Crystal & Symmetry & Case & Theory & Remark & Result & expt. \\
\hline
orthorhombic HfNb2Mo & #71 & - & HSE12s & - & computed band-gap energy 0.00 eV & - \\
GaNbO4 & C2/m & - & HSE06 & - & computed band-gap energy 5.12 eV & - \\
rhombohedral ZnSiN2 & #166 & - & LDA & - & atomic volume 8.4 Å^3/atom & - \\
monoclinic Cu2HgSiSeTe3 & #8 & ε_[100] = -2.4%, uniaxial & PBEsol & without LO-TO splitting & ω_max(Γ) 370 1/cm & - \\
Sc4InAl & P-6m2 & - & PBEsol & without LO-TO splitting & ω_max(Γ) 285 1/cm & - \\
Hf2NbRu2Cu & P4mm & - & r2SCAN & - & room-temperature resistivity 31.8 μΩ·cm & - \\
monoclinic NaAlSe2 & #15 & +1.6% biaxial strain in (001), no Poisson relaxation & HISS & without LO-TO splitting & ω_max(Γ) 435 1/cm & - \\
monoclinic Cd3Sc3Bi3SeS2 & #8 & - & HSE06 & - & formation energy per atom -0.62 eV/atom & - \\
monoclinic Ga3Al2Bi5 & #5 & - & r2SCAN & - & Bi–neighbour distance averaged over the 4 closest atoms 2.754 Å & - \\
AlAs & P42/mnm & -1.2% uniaxial strain along [110] & PBEsol & - & atomic volume 24.0 Å^3/atom & unstrained AlAs (F-43m): volume = 22.67 Å³/atom (diffraction) \\
tetragonal AlB4N5 & #82 & pressure: 6 GPa & PET-OMAD-S (machine-learned potential) & - & mean phonon thermal conductivity κph at a temperature of 300 K 178.8 W/m-K; κph(300 K) perpendicular to the c axis 180.3 W/m-K; c-axis lattice thermal conductivity at room temperature 175.8 W/m-K; κl,avg (300 K, no isotope scattering) 191.3 W/m-K & - \\
trigonal GaBNP & #156 & pressure: 4 GPa & HSE06 & - & computed min. direct gap 1.540 eV & - \\